Calculated properties

* shandite-type Rh3Sn2S2: DFT (PBE) average volume per atom 18 Å³/atom
* SiGe (space group P-3m1), +3% biaxial strain in the (0001) plane: DFT (PBEsol) average volume per atom 22 Å³/atom
* beryllium telluride (space group F-43m): PBE+D4 average volume per atom 22 Å³/atom
* aluminum, at 15 GPa: DFT (r2SCAN) average volume per atom 14 Å³/atom [expt.: Al (Fm-3m) at ambient pressure: volume = 16.41 Å³/atom (diffraction)]
* half-Heusler LiZnAs (space group F-43m), -1% biaxial strain in the (001) plane: DFT-LDA average volume per atom 16 Å³/atom
* PdAuGaSb (space group P3m1): DFT (PBE) average volume per atom 20 Å³/atom
* ZrPtGe (space group F-43m), at 3 GPa: SCAN average volume per atom 19 Å³/atom [expt.: ZrPtGe (Pnma) at ambient pressure: volume = 16.91 Å³/atom (295 K, diffraction)]
* TaMo (space group Pm-3m), 1 + 1 superlattice: DFT (r2SCAN) average volume per atom 17 Å³/atom
* Ir3Pt (space group P-6m2): DFT (PBE) average volume per atom 15 Å³/atom
* zinc-blende ZnS (space group F-43m): DFT (PBE) average volume per atom 20 Å³/atom [expt.: volume = 20.51 Å³/atom (diffraction)]
* half-Heusler MgPtSb (space group F-43m): DFT-LDA average volume per atom 20 Å³/atom
* HfSnO4 (space group I41/amd): DFT (r2SCAN) average volume per atom 13 Å³/atom
* AuCu3-type YIn3 (space group Pm-3m), -1.5% biaxial strain in the (001) plane: DFT (r2SCAN) average volume per atom 24 Å³/atom [expt.: unstrained YIn3 (Pm-3m): volume = 24.33 Å³/atom (diffraction)]
* W3Ta (space group P42/mmc): EAM (force field) average volume per atom 17 Å³/atom
* O3-NaScO2 (space group R-3m): DFT (PBEsol) average volume per atom 12 Å³/atom [expt.: volume = 11.77 Å³/atom (diffraction)]
* CrMo (space group Pm-3m): DFT (PBE) average volume per atom 14 Å³/atom
* copper, +1.5% biaxial strain in the (001) plane: MEAM (force field) average volume per atom 12 Å³/atom [expt.: unstrained Cu (Fm-3m): volume = 11.79 Å³/atom (293 K, diffraction)]
* CdIn2 (space group Fm-3m): DFT (r2SCAN) average volume per atom 27 Å³/atom
* indium(III) nitride (space group F-43m): PET-OMAD-S (machine-learned potential) average volume per atom 16 Å³/atom [expt.: InN (P63mc): volume = 15.39 Å³/atom (diffraction)]
* AlIn2N2P (space group I-4m2): revTPSS average volume per atom 16 Å³/atom
* zinc(II) oxide, at 2.5 GPa: DFT (PBEsol) average volume per atom 12 Å³/atom [expt.: ZnO (P63mc) at ambient pressure: volume = 11.90 Å³/atom (293 K, diffraction)]
* TiMoN2 (space group Imm2), -0.8% biaxial strain in the (001) plane: r²SCAN+rVV10 average volume per atom 10 Å³/atom
* TaHfC2 (space group P4/mmm): DFT-LDA average volume per atom 11 Å³/atom
* platinum, +3% biaxial strain in the (001) plane: DFT (r2SCAN) average volume per atom 15 Å³/atom [expt.: unstrained Pt (Fm-3m): volume = 15.08 Å³/atom (diffraction)]
* beryllium carbide (space group Fm-3m), +1.5% biaxial strain in the (001) plane: PET-OMat-S (machine-learned potential) average volume per atom 7 Å³/atom [expt.: unstrained Be2C (Fm-3m): volume = 6.77 Å³/atom (diffraction)]
* Na (space group Im-3m): PET-OMat-S (machine-learned potential) average volume per atom 37 Å³/atom [expt.: volume = 37.98 Å³/atom (78 K, diffraction)]
* diplatinum silicide (space group I4/mmm): DFT (PBE) average volume per atom 16 Å³/atom [expt.: volume = 15.49 Å³/atom (diffraction)]
* CuAu-ordered InGaP2: DFT (PBE) average volume per atom 24 Å³/atom
* NaCl-type rubidium bromide: PET-OMAD-S (machine-learned potential) average volume per atom 40 Å³/atom [expt.: volume = 40.65 Å³/atom (diffraction)]
* Ga3P2As (space group I-4m2): PET-OMAD-S (machine-learned potential) average volume per atom 21 Å³/atom
* perovskite-type Sc3InB: PET-OMAD-S (machine-learned potential) average volume per atom 20 Å³/atom [expt.: volume = 18.96 Å³/atom (diffraction)]
* GaAlO3 (space group R3m), -0.5% biaxial strain in the (0001) plane: PET-OMat-S+D3(BJ) (machine-learned potential) average volume per atom 10 Å³/atom